Q: What does PET-OMAD-S+D3(BJ) (machine-learned potential) give for GeSiC2 in P-6m2 (+1.5% uniaxial strain along [1-100])?
A: The E(ε) − E(0) is 3.846 meV atom⁻¹ and the uniaxial stress (tension positive) is 6.065 GPa.

Q: What does HSE06+D3 give for TeAsI in P63mc (remark: without LO-TO splitting)?
A: The highest optical phonon frequency at Γ is 231 cm⁻¹.

Q: What does DFT (PBEsol) give for CdZnSn2Sb4 in I-4?
A: The ΔH_f is 0.0 eV per atom.

Task: estimate the DFT-LDA result for AlB2-type YSi2.
Answer: density of states within about 0.2 eV of the Fermi energy 0.605 states/eV per atom and mean Fermi speed 6.636 10⁵ m/s

Task: estimate the PBEsol+D4 result for KBrCl2 in P6_3/mmc, hexagonal (same cell size and shape as RbBrCl2).
Answer: computed minimum direct band gap 2.442 eV

Task: estimate the HSE03 result for MgCdSeS in Pmm2, orthorhombic (ε_biax = -1.5% in the (001) plane).
Answer: computed band gap E_g 1.4 eV

Q: What does MACE-MPA-0 (machine-learned potential) give for Sr3Ti2ZrO9 in P-3m1, trigonal (remark: without LO-TO splitting)?
A: The highest optical phonon frequency at Γ is 821 cm⁻¹.

Q: What does hybrid DFT (HSE06) give for MoTi3CN in Amm2, orthorhombic?
A: The density of states within about 0.2 eV of the Fermi energy is 0.385 states/eV per atom.

Task: estimate the PET-MAD-S 1.6 (machine-learned potential) result for PtPd2Cu in P4/mmm, tetragonal (remark: without LO-TO splitting).
Answer: highest optical phonon frequency at Γ 227 cm⁻¹

Task: estimate the HSE06+D3(BJ) result for Hf3ZrS8 in P-3m1 (remark: without LO-TO splitting).
Answer: highest optical phonon frequency at Γ 345 cm⁻¹

Q: What does HISS give for KRbLaYTe2S2 in P2/m, monoclinic?
A: The incompressibility is 33 GPa.

Q: What does hybrid DFT (HSE06) give for CdZnTe2 in Pmm2, orthorhombic (biaxially strained by +2% in the (001) plane, cell otherwise fixed) (remark: without LO-TO splitting)?
A: The highest optical phonon frequency at Γ is 179 cm⁻¹.

As measured, unstrained ZrC (Fm-3m) has a volume of 12.98 Å³/atom (298 K, diffraction).
Task: estimate the SG4 result for rock-salt ZrC in Fm-3m, cubic (uniaxial strain ε = -1% along [111]).
Answer: volume 13 Å³ per atom

Task: estimate the r2SCAN+D3(BJ) result for Pd3Ag in I4/mmm, tetragonal (remark: doubtful).
Answer: Drude plasma energy ħω_p along the c axis 4.034 eV

Task: estimate the MS2 result for WZr2TiN4 in Pmm2, orthorhombic.
Answer: density of states within about 0.2 eV of the Fermi energy 0.385 states/eV per atom

In the lab, Gd2O2Se (P-3m1) shows a volume of 17.81 Å³/atom (diffraction).
Task: estimate the MACE-MPA-0 (machine-learned potential) result for Gd2O2Se in P-3m1, trigonal.
Answer: volume 18 Å³ per atom